Computed values

formula, symmetry, system, method, remark, highest-frequency Γ mode without LO–TO splitting [1/cm], lab value
GaRh2CaSi, "I4mm, No. 107", at 15 GPa, PET-OMat-S (machine-learned potential), without LO-TO splitting, 420, -
HgCd3Sb4As4, "R3m, No. 160", +4.5% biaxial strain in the (0001) plane, GGA-PBEsol, without LO-TO splitting, 157, -
C2HgN2S2, "P21/c, No. 14", -, r2SCAN+D3(BJ), without LO-TO splitting, 2191, C2HgN2S2 (C2/m): highest zone-centre phonon = 2112 cm⁻¹ (Raman spectroscopy)
Ga2Cu2STe3, "C2, No. 5", -1% biaxial strain in the (001) plane, PET-MAD-S 1.6 (machine-learned potential), without LO-TO splitting, 300, -
NiPd2V, "P4/mmm, No. 123", -, GGA-PBEsol, without LO-TO splitting, 269, -
hcp Pd, P63/mmc, -, r²SCAN, without LO-TO splitting, 213, -
InNiY2, "P4/mmm, No. 123", -, MACE-MPA-0 (machine-learned potential), without LO-TO splitting, 145, -
A15 V3Sb, "Pm-3n, No. 223", -, AM05, without LO-TO splitting, 283, -
AlFeCo2, "Fm-3m, No. 225", -3% biaxial strain in the (001) plane, SevenNet-0 (machine-learned potential), without LO-TO splitting, 328, -
In2Cd2Ag2TeSe5, "P1, No. 1", on the lattice of Ag2Zn2In2TeSe5, PET-OMat-S (machine-learned potential), without LO-TO splitting, 226, -
CuAuCa, "Imm2, No. 44", -, LDA, without LO-TO splitting, 222, -
Cd3Mg2S5, "R-3m, No. 166", +2% biaxial strain in the (10-10) plane, r²SCAN, without LO-TO splitting, 358, -
Ca2SnS3, P-3m1, -, GGA-PBEsol, without LO-TO splitting, 297, -
Mn2CaO8, "P-3m1, No. 164", -, optB86b-vdW+U, without LO-TO splitting, 987, -
AuMgBa2, "P4/mmm, No. 123", -, HSE, without LO-TO splitting, 141, -
Ga2Se2Te, "I41md, No. 109", -1.5% biaxial strain in the (110) plane, r²SCAN, without LO-TO splitting, 287, -
Au2Ag, Immm, -, EAM (force field), without LO-TO splitting, 146, -
rhombohedral molybdenum disulfide, -, +3% uniaxial strain along [11-20], GFN1-xTB (tight binding), doubtful: it relaxed to a cell whose proportions differ from the given one's by over 8%; without LO-TO splitting, 396, "unstrained MoS2 (P63/mmc): highest zone-centre phonon = 470 cm⁻¹ (300 K, infrared reflectivity)"
CaWO4, I41/a, +1.12% shear strain between [110] and [001], PET-MAD-S 1.6 (machine-learned potential), without LO-TO splitting, 934, "unstrained CaWO4 (scheelite, I41/a): highest zone-centre phonon = 912 cm⁻¹ (quoted from earlier observation)"
PtFrH, "Cmcm, No. 63", -, GGA-PBEsol, without LO-TO splitting, 1615, -
HgCs2ClBr3, "Immm, No. 71", -0.5% biaxial strain in the (100) plane, r²SCAN, without LO-TO splitting, 174, -
In2SnBi2, C2/m, -1% biaxial strain in the (100) plane, r²SCAN, without LO-TO splitting, 116, -
La2ZnAl3, R-3m, -, GGA-PBEsol, without LO-TO splitting, 331, -
alpha-germanium nitride, -, "+3.6% biaxial strain in the (11-20) plane, other dimensions held", r²SCAN, without LO-TO splitting, 827, "unstrained Ge3N4 (Fd-3m): highest zone-centre phonon = 856 cm⁻¹ (powder, Raman spectroscopy)"